At the PET-OMAD-S (machine-learned potential) level, trigonal Nb₅WC₃N₃ (P3m1) (biaxial ε∥ = -1.5%, (101̄0) plane) shows a total energy per atom referenced to zero strain of 9.687 meV atom⁻¹ and an average of the two in-plane principal stresses (tension taken as positive) of -9.943 GPa.
At the DFT (r2SCAN) level, monoclinic ordered MoReS₂.₅Te₀.₅Se (Pm) (+0.5% uniaxial strain parallel to [100]) shows a N(E) within ~0.4 eV of EF of 0.416 states/eV per atom.
According to hybrid DFT (HSE06), tetragonal ZrV₅Cr₂ (I4/mmm) has a formation enthalpy of 0.5 eV per atom.
At the PET-OMat-S (machine-learned potential) level, rhombohedral Ta₇Cu₆ (R3̄m) shows a G_Hill of 69.15 GPa, a Young's modulus (Voigt–Reuss–Hill average) of 184.0 GPa, an elastic stiffness c11 of 281.6 GPa, an elastic stiffness c12 of 150.7 GPa, an elastic stiffness c13 of 122.7 GPa and an elastic stiffness c33 of 277.8 GPa.
At the WC level, tetragonal MnAl (P4/mmm) (+3% uniaxial strain parallel to [110]) shows a N(E) within ~0.2 eV of EF of 0.557 states/eV per atom, a mean carrier speed at the Fermi energy of 4.473 10⁵ m/s, a spin polarization near EF of -41.77 % and a largest atomic spin magnetic moment of 2.176 Bohr magnetons. In the lab, unstrained MnAl (τ, P4/mmm) shows an ordered moment of 1.94 μB (for Mn).
According to M06-SX, trigonal Ac₂SeTeBr₂ (P3̄m1) has an atomic volume of 32 Å^3/atom.
According to MS-B86bl, tetragonal Zn₈Si (I4/mmm) (remark: doubtful: it includes the strain energy of another functional's geometry) has a formation enthalpy of 0.1 eV per atom.
At the hybrid DFT (HSE06) level, tetragonal Mo₂B shows a computed band gap Eg of 0.0 eV. Experimentally, it has a band gap of 0 eV (a metal, no gap).
At the DFT (LDA) level, Al2Ga2S5Se (C2) (+1.5% biaxial strain in the (001) plane) shows a computed band gap Eg of 0.9 eV.
According to HSE06+D3(BJ), triclinic N (P1̄) (-0.75% uniaxial strain parallel to [010]) has a computed band gap Eg of 8.9 eV. As measured, N2 (Pa-3) has an optical gap of 8.5 eV (film, 6 K, VUV absorption).
At the HSE12 level, orthorhombic Ge₃SeTe₂ (Pmmn) shows a computed minimum direct energy gap of 0.851 eV.
According to MACE-MPA-0 (machine-learned potential), Fe2Co5Ni3 (C2/m) has an atomic volume of 11 Å^3/atom.